According to DFT (r2SCAN), rhombohedral Al4 P4 S1 Zn1 (space group R3m) has a min. optical phonon freq. at Γ (imag. as negative) of 64.10 cm⁻¹. At the hybrid DFT (HSE06) level, Ta3WCo2 (space group Fmm2) (+0.75% biaxial strain in the (001) plane) shows a computed energy gap of 0.0 eV. At the TPSS level, fluorite-type PtAl2 (space group Fm-3m) (+1.2% uniaxial strain along [111]) shows a volume of 17 Å³ per atom. In experiments on unstrained PtAl2 (Fm-3m), the volume is 17.20 Å³/atom (diffraction). At the SevenNet-l3i5+D3(BJ) (machine-learned potential) level, monoclinic Cl1 La1 O3 Se1 (space group P21/m) (remark: without LO-TO splitting) shows an ω_max(Γ) of 814 cm⁻¹.